Simulation summary

Zn₄Hf₅ (space group I4/mmm, no. 139) by r2SCAN meta-GGA -> V/N 18.3 A^3/atom
SnInNb₂ (space group P6̄m2, no. 187) by r2SCAN meta-GGA -> V/N 23.6 A^3/atom
CoFeSi (space group Pnma, no. 62) by r2SCAN meta-GGA -> V/N 11.0 A^3/atom
barium digermanide (space group P3̄m1, no. 164) by r2SCAN meta-GGA -> V/N 27.9 A^3/atom [measured: BaGe2 (I41/amd): volume = 27.93 Å³/atom (diffraction)]
HBO2 (space group P212121) by r2SCAN meta-GGA -> V/N 6.9 A^3/atom [measured: HBO2 (P21/c): volume = 8.87 Å³/atom (diffraction)]
ScTaO3S (space group P-1) by r2SCAN+rVV10 -> V/N 13.5 A^3/atom
SrFe8Sc4V2O24 (space group P-3m1) by r2SCAN+U -> V/N 12.0 A^3/atom
GdZn3O4 (space group P21/m) by r2SCAN meta-GGA -> V/N 13.3 A^3/atom
Mo₃IrTe₅ (space group P1̄, no. 2) by r2SCAN+rVV10 -> V/N 27.3 A^3/atom
Au₂CmBr₅ (space group Fddd, no. 70) by r2SCAN+rVV10 -> V/N 30.8 A^3/atom
FeBi₂O₅ (space group P2₁, no. 4) by r2SCAN+U -> V/N 14.4 A^3/atom
ZnRhYSi (space group Pnma, no. 62) by r2SCAN meta-GGA -> V/N 17.2 A^3/atom
hexagonal ScFeO₃ by r2SCAN+U -> V/N 11.1 A^3/atom
Mg₂BiSe₃F (space group Pc, no. 7) by r2SCAN+rVV10 -> V/N 22.1 A^3/atom
Al₂FeHf₆ (space group P6̄2m, no. 189) by r2SCAN meta-GGA -> V/N 19.5 A^3/atom
Ga₁₂FeSc₄ (space group Im3̄m, no. 229) by r2SCAN meta-GGA -> V/N 16.7 A^3/atom
CoSbF₆ (space group P3̄, no. 147) by r2SCAN+U+rVV10 -> V/N 14.1 A^3/atom
GaPd₅Co₂S₂ (space group I4/mmm, no. 139) by r2SCAN meta-GGA -> V/N 14.1 A^3/atom
AuTi₃Sb₅ (space group C2/m, no. 12) by r2SCAN+rVV10 -> V/N 21.6 A^3/atom
FeCsSe₂ (space group C2/m, no. 12) by r2SCAN+rVV10 -> V/N 31.0 A^3/atom
RuNi₂Mg₂Li₃O₈ (space group Cmm2, no. 35) by r2SCANh -> V/N 8.9 A^3/atom
AlPa₂C₂ (space group Pnma, no. 62) by r2SCAN meta-GGA -> V/N 16.4 A^3/atom
Ge₃C₃Sb₂ (space group P3̄m1, no. 164) by r2SCAN+rVV10 -> V/N 22.3 A^3/atom
Al₃C (space group P3̄, no. 147) by r2SCAN meta-GGA -> V/N 13.8 A^3/atom
DyK₃F₆ (space group P6₃/mmc, no. 194) by r2SCAN meta-GGA -> V/N 21.6 A^3/atom
AgMn₅As₂ (space group Pmmn, no. 59) by r2SCAN+rVV10 -> V/N 15.6 A^3/atom
ZnPdScF7 (space group P-1) by r2SCAN meta-GGA -> V/N 12.9 A^3/atom
Bi₂PbAg₂Sr₂Ra₂Te₆ (space group R3̄m, no. 166) by r2SCAN+rVV10 -> V/N 37.1 A^3/atom
Co₂BPSe₆ (space group P2₁/c, no. 14) by r2SCAN+rVV10 -> V/N 19.1 A^3/atom
PbSn6GeS8 (space group Cm) by r2SCAN+rVV10 -> V/N 24.3 A^3/atom
LiBC (space group I41md) by r2SCAN meta-GGA -> V/N 6.8 A^3/atom
ZrTiCr2Ge2 (space group P-62m) by r2SCAN meta-GGA -> V/N 16.0 A^3/atom